{"compound": "GaAl3PAs3", "space_group": "Amm2", "system": "+3% biaxial strain in the (001) plane, other dimensions held", "method": "HLE17", "calculated VBM–CBM gap [eV]": 1.29}
{"compound": "GaAl2B2P5", "space_group": "R3m", "method": "CAM-B3LYP", "calculated VBM–CBM gap [eV]": 4.28}
{"compound": "ScAlN2", "space_group": "Cm", "system": "on the lattice of GaAlN2", "method": "DFT-r2SCAN", "calculated VBM–CBM gap [eV]": 3.82}
{"compound": "MgCdZnS₃", "space_group": "R3m", "system": "-1% uniaxial strain along [11-20]", "method": "DFT-PBEsol", "calculated VBM–CBM gap [eV]": 1.68}
{"compound": "lanthanum(III) oxide (La₂O₃)", "space_group": "R3̄", "method": "DFT-HSE06", "calculated VBM–CBM gap [eV]": 4.98, "experiment": "La2O3 (P-3m1): band gap = 5.4 eV (single crystal, optical absorption edge)"}
{"compound": "RbKAu₄P₂", "space_group": "I4̄", "method": "GW (G₀W₀@r2SCAN)", "calculated VBM–CBM gap [eV]": 0.95}
{"compound": "KLaTi₂O₆", "space_group": "Imm2", "method": "DFT-HSE06", "calculated VBM–CBM gap [eV]": 3.47}
{"compound": "Ba₄Bi₂O", "space_group": "I4mm", "system": "on the lattice of Sr4Bi2O", "method": "WC", "calculated VBM–CBM gap [eV]": 0.18}
{"compound": "TlHfS2Cl", "space_group": "P21/m", "system": "+1.5% uniaxial strain along [010]", "method": "MS2", "calculated VBM–CBM gap [eV]": 1.60}
{"compound": "KHCl2", "space_group": "C2/c", "method": "DFT-HSE06", "calculated VBM–CBM gap [eV]": 6.73}
{"compound": "vanadium tetraphosphide (VP₄)", "space_group": "C2/c", "method": "DFT-r2SCAN", "calculated VBM–CBM gap [eV]": 0.00}
{"compound": "InGa3BAs5", "space_group": "Cm", "method": "DFT-PBEsol", "calculated VBM–CBM gap [eV]": 0.24}
{"compound": "ReSTe", "space_group": "P6̄m2", "method": "DFT-HSE06", "calculated VBM–CBM gap [eV]": 0.00}
{"compound": "BaSrScNbO₆", "space_group": "Cm", "system": "-0.5% biaxial strain in the (001) plane", "method": "GW (G₀W₀@HSE06)", "calculated VBM–CBM gap [eV]": 4.97}
{"compound": "MgIn₂SiN₄", "space_group": "I4̄2m", "method": "DFT-PBEsol", "calculated VBM–CBM gap [eV]": 1.26}
{"compound": "Hf2SnS5Se", "space_group": "P3m1", "method": "optB86b-vdW", "calculated VBM–CBM gap [eV]": 0.51}
{"compound": "ordered In₀.₅Ga₀.₅Se", "space_group": "C2/c", "system": "on the lattice of InGaS2", "method": "DFT-HSE06", "calculated VBM–CBM gap [eV]": 0.00}
{"compound": "ordered CdTe₀.₂₅S₀.₇₅", "space_group": "P4̄3m", "method": "B3PW91", "calculated VBM–CBM gap [eV]": 1.84}
{"compound": "VRuRhPt", "space_group": "Pmmm", "method": "DFT-HSE06", "calculated VBM–CBM gap [eV]": 0.00}
{"compound": "Hf₃ZrCN₃", "space_group": "Pm3̄m", "method": "WC", "calculated VBM–CBM gap [eV]": 0.00}
{"compound": "ZrMoSe₃Te", "space_group": "P3m1", "system": "+3% shear strain between [1-100] and [0001]", "method": "MS2", "calculated VBM–CBM gap [eV]": 0.00}
{"compound": "TiAlO₃", "space_group": "R3̄", "system": "on the lattice of TiRuO3", "method": "DFT-HSE06", "remark": "doubtful", "calculated VBM–CBM gap [eV]": 2.14}
{"compound": "Zr4GaSnN2", "space_group": "P-6m2", "method": "WC", "calculated VBM–CBM gap [eV]": 0.00}
{"compound": "Na3In2GaO6", "space_group": "P-31m", "system": "-2% uniaxial strain along [0001]", "method": "DFT-r2SCAN", "calculated VBM–CBM gap [eV]": 2.97}